HSE06@PBE gives a freestanding sheet of ordered W0.5Mo0.5O3 in #6 (1-layer) (remark: doubtful) an E_vac − E_VBM of 9.91 eV.
PBEsol predicts that the (100) surface of HfFeP in Pnma (15.5 Å film) has a work function φ of 4.82 eV.
PBE0 predicts that neutral I on the Na site (site 1 of 2) in ordered Rb0.2Na0.8I in #12 (periodic cell with 30 atoms) has a computed energy of the lowest unoccupied state relative to the highest occupied state of 3.070 eV.
r²SCAN predicts that a neutral vacant Ga site in Ir7Ga intermetallic in #225 (periodic cell with 32 atoms) has a mean radial displacement of the defect's first coordination shell (positive outward) of -0.039 angstrom and a maximum host-atom displacement of 0.039 angstrom.
r²SCANh gives a substitutional Ag impurity at the Mg site (site 1 of 2) in beta-MgMoO4 in #12 (1-in-4 replacement) a computed maximum bandgap in the neighbourhood of the Fermi energy of 2.525 eV, a computed energy of the lowest unoccupied state relative to the highest occupied state of 1.364 eV, a total spin magnetic moment of the cell of 1 μ_B and a largest on-site spin moment of 0.534 μ_B. In the lab, undoped MgMoO4 (C2/m) shows a band gap of 4.97 eV (single crystal, optical absorption edge).
r²SCAN predicts that a substitutional P impurity at the Te site (next to 2 Cu and 2 Zr) in copper zirconium telluride (Cu2ZrTe3) in #12 (1-in-12 replacement) has a substitutional energy of 0.67 eV.
HSE06 predicts that gallium aluminum phosphide (GaAl2P3) in #25 has a computed maximum bandgap in the neighbourhood of the Fermi energy of 2.279 eV and a computed energy of the lowest unoccupied state relative to the highest occupied state of 2.279 eV.
r²SCAN gives NiCo3Al2 in P4/mmm (remark: doubtful) a density of states within about 0.4 eV of the Fermi energy of 0.653 states/eV per atom, a spin polarization P close to the Fermi level of -56.54 % and a largest on-site spin moment of 1.424 μ_B.
PBEsol+D3(BJ) predicts that ordered Mg0.4Cd0.6S0.4Se0.6 in #8 has a CBM effective mass of 0.14 m_e.
MS1 predicts that the (100) surface of Ru2CuAl3 intermetallic in #51 (10.4 Å thick) has a density of states within about 0.2 eV of the Fermi energy of 0.594 states/eV per atom.
r²SCAN+SOC predicts that a substitutional Pb impurity at the In site in magnesium indium tin arsenide (MgIn2SnAs4) in #121 (1-in-10 replacement) has a substitutional energy of 1.50 eV.
r²SCAN gives V substituting for W in hP12-WB2 in P63/mmc (1 in 16) an a-axis length of 3.006 angstrom, a lattice parameter c of 13.93 angstrom, an avg. dopant–NN distance (10 neighbors) of 2.304 angstrom and a relative change in volume per atom of -0.585 %.
SCAN+rVV10 gives VCrRuGa intermetallic in #216 (remark: doubtful) a density of states within about 0.2 eV of the Fermi energy of 0.518 states/eV per atom, an average v_F of 2.983 10⁵ m/s, a spin polarization P close to the Fermi level of -92.67 % and a largest on-site spin moment of 2.707 μ_B.
PBEsol gives a (001) film of Fe4Al3 (about 10 Å thick ({100} on the underlying cubic axes)) an a-axis length of 2.941 angstrom, a mean NN distance of 2.459 angstrom and a geometric thickness (center to center of the outermost atoms) of 8.032 angstrom.
PBEsol+DMFT predicts that Fe4Pt5Ni intermetallic in #123 has a largest persistent d-electron local moment in the paramagnet of 2.568 μ_B and a largest instantaneous d-shell magnetic moment of 2.812 μ_B.
r²SCAN predicts that BaMgAl2 intermetallic in #12 has a volume per atom of 29.8 Å³ per atom.
HSE06 gives Ba5Bi3 intermetallic in #193 a density of states within about 0.4 eV of the Fermi energy of 0.314 states/eV per atom.
r²SCAN predicts that a neutral vacant N site (next to 2 Ta and 2 Zr) in zirconium tantalum nitride (ZrTa2N4) in #63 (42 atoms per supercell, pure elements as reference) has an E_form of 3.12 eV.
rev-vdW-DF2 gives a substitutional Bi impurity at the Hf site in calcium hafnium oxide (Ca2HfO4) in #55 (1-in-4 replacement) (remark: doubtful: it includes the strain energy of another functional's geometry) a substitutional energy of 8.11 eV.
PBEsol0 gives a substitutional F impurity at the Cl site (site 4 of 4) in KMo2O2Cl7 in #15 (1-in-14 replacement) a computed maximum bandgap in the neighbourhood of the Fermi energy of 3.265 eV, a computed energy of the lowest unoccupied state relative to the highest occupied state of 3.265 eV, a total spin magnetic moment of the cell of 4 μ_B and a largest on-site spin moment of 0.468 μ_B.
HSE06 gives Ru substituting for In in thortveitite-type In2Ge2O7 in C2/m (1 in 6) a substitutional energy of 2.70 eV.
HSE06 predicts that Cd substituting for In in InGa2AlAs4 in Pmm2 (1 in 4) (remark: doubtful) has a total spin magnetic moment of the cell of 0.500 μ_B and a largest on-site spin moment of 0.128 μ_B.
r²SCAN gives titanium vanadium oxide (TiVO4) in #30 an a-axis length of 4.833 angstrom, a b lattice parameter of 4.498 angstrom and a lattice parameter c of 5.474 angstrom.
HSE06 predicts that the (100) surface of Mg2AuGaSe4 in I-42m (11.9 Å film) has a conduction band minimum below the vacuum level of 4.49 eV.